{"compound": "Nb3CN2", "space_group": "R32, rhombohedral", "method": "rev-vdW-DF2", "density of states within about 0.4 eV of the Fermi level [states/eV per atom]": 0.361}
{"compound": "Pd2Au8Al intermetallic", "space_group": "C2/m, monoclinic", "method": "r²SCAN", "density of states within about 0.4 eV of the Fermi level [states/eV per atom]": 0.336}
{"compound": "hafnium zirconium nitride HfZr3N", "space_group": "Pm-3m, cubic", "method": "HSE06", "density of states within about 0.4 eV of the Fermi level [states/eV per atom]": 0.661}
{"compound": "Pb4SSe2Te", "space_group": "P4/mmm, tetragonal", "method": "HSE06", "calculated widest gap near the Fermi level [eV]": 0.516, "calculated gap between filled and empty levels [eV]": 0.516}
{"compound": "lanthanum fluoroselenide (LaSeF)", "space_group": "P63/mmc, hexagonal", "system": "(11-20) surface, 6.3 Å thick layer", "method": "GGA-PBEsol", "ionization potential [eV]": 4.62}
{"compound": "Ta2WMn", "space_group": "P4/mmm", "method": "HSE06", "remark": "doubtful: it includes the strain energy of another functional's geometry", "formation energy [eV/atom]": 0.21}
{"compound": "Ge6S3SeTe2", "space_group": "P1", "system": "neutral Ge-on-S antisite (5-fold site), 24-atom cell, from the pure elements", "method": "GGA-PBEsol", "formation energy [eV]": 1.49}
{"compound": "Zr2Si", "space_group": "I4/mcm", "method": "r2SCAN+rVV10", "density of states within about 0.4 eV of the Fermi level [states/eV per atom]": 0.512}
{"compound": "barium bismuth tantalum oxide Ba2BiTaO6", "space_group": "R-3, rhombohedral", "system": "Na(Ba) center, 1/6 substitution", "method": "M06-SX", "calculated widest gap near the Fermi level [eV]": 3.015, "calculated gap between filled and empty levels [eV]": 0.934, "net spin moment of the cell [μB]": 1, "largest spin moment on one atom [μB]": 0.193, "experiment": "Ba2BiTaO6 (R-3): band gap 3.2 eV (film, 40 nm, optical absorption)"}
{"compound": "thallium monochloride (TlCl)", "space_group": "Fm-3m, cubic", "system": "(001) surface, 9.5 Å thick layer", "method": "LAK", "ionization potential [eV]": 5.92}
{"compound": "ytterbium dibromide (YbBr2)", "space_group": "Pbcn, orthorhombic", "system": "(010) surface, 8.1 Å thick layer", "method": "GGA-PBEsol", "calculated band gap [eV]": 0.61}
{"compound": "Ga3AlN4", "space_group": "Pmm2", "system": "Si substituting for N (next to 1 Al and 3 Ga), 1 in 16", "method": "r²SCAN", "net spin moment of the cell [μB]": 1, "largest spin moment on one atom [μB]": 0.240}
{"compound": "WCr", "space_group": "Pm-3m", "method": "rVV10", "density of states within about 0.4 eV of the Fermi level [states/eV per atom]": 0.553}
{"compound": "Nb6PdGa intermetallic", "space_group": "Pm-3, cubic", "method": "HSEsol", "density of states within about 0.4 eV of the Fermi level [states/eV per atom]": 1.046}
{"compound": "TaSnS2Se2", "space_group": "P-3m1, trigonal", "method": "r2SCAN+D3(BJ)", "density of states within about 0.4 eV of the Fermi level [states/eV per atom]": 0.288}
{"compound": "Ti7Sn4 intermetallic", "space_group": "C2/m, monoclinic", "method": "HISS", "density of states within about 0.4 eV of the Fermi level [states/eV per atom]": 0.604}
{"compound": "BaPt2Cd4", "space_group": "P42/mnm", "system": "Zn substituting for Cd, 1 in 16", "method": "r2SCAN+D3(BJ)", "density of states within about 0.4 eV of the Fermi level [states/eV per atom]": 0.344}
{"compound": "Sc2SiTe", "space_group": "R-3m, rhombohedral", "system": "As(Si) center, 1/7 substitution", "method": "OFR2", "density of states within about 0.4 eV of the Fermi level [states/eV per atom]": 0.218}
{"compound": "FrMnSb", "space_group": "P4/nmm", "system": "neutral Fr interstitial, 24-atom cell", "method": "GGA-PBEsol", "net spin moment of the cell [μB]": 0.997, "largest spin moment on one atom [μB]": 3.863}
{"compound": "YSc7 intermetallic", "space_group": "Fm-3m, cubic", "method": "HISS", "density of states within about 0.4 eV of the Fermi level [states/eV per atom]": 1.352}
{"compound": "SrAuAg2 intermetallic", "space_group": "R3m, rhombohedral", "system": "Mg(Ag) center (10-fold site), 1/16 substitution", "method": "PET-OMat-S (machine-learned potential)", "substitution energy [eV]": -0.08}
{"compound": "MgNi2 intermetallic", "space_group": "Fd-3m, cubic", "system": "Co(Ni) center, 1/16 substitution", "method": "r²SCAN", "remark": "doubtful", "substitution energy [eV]": 0.35}
{"compound": "Nb3WSe8", "space_group": "Cm", "method": "r²SCAN", "density of states within about 0.4 eV of the Fermi level [states/eV per atom]": 0.529}
{"compound": "zirconium titanium sulfide Zr3Ti2S10", "space_group": "P-1, triclinic", "system": "P(S) center (site 3 of 5), 1/20 substitution", "method": "r2SCAN+D3(BJ)", "lattice constant a [Å]": 3.574, "lattice constant b [Å]": 6.757, "lattice constant c [Å]": 13.62, "mean distance from the doped site to its 3 nearest neighbours [Å]": 2.575, "change in volume per atom [%]": -1.431}